Computed values

Calculations on a (112̄0) slab of sodium tin phosphide (NaSnP) [P6₃mc] (t_film = 5.8 Å) with HSE06@PBE yield an electron affinity of 3.11 eV.

With HSE06@PBE, we obtain for the In₂SeS(100) surface [Pmn2₁] (t_film = 4.0 Å) an electron affinity of 3.93 eV.

Experiment gives SiO2 (amorphous) an electron affinity of 0.9 eV (298 K). With PBE+D3, we obtain for the α-quartz silica(0001) surface (t_film = 18.4 Å) an electron affinity of 4.71 eV.

In the lab, CdS (P63mc) shows an electron affinity of 4.8 eV (single crystal, photoemission). With PBE0@PBE, we obtain for the zincblende cadmium sulfide(110) surface [F4̄3m] (t_film = 4.2 Å) an electron affinity of 3.22 eV.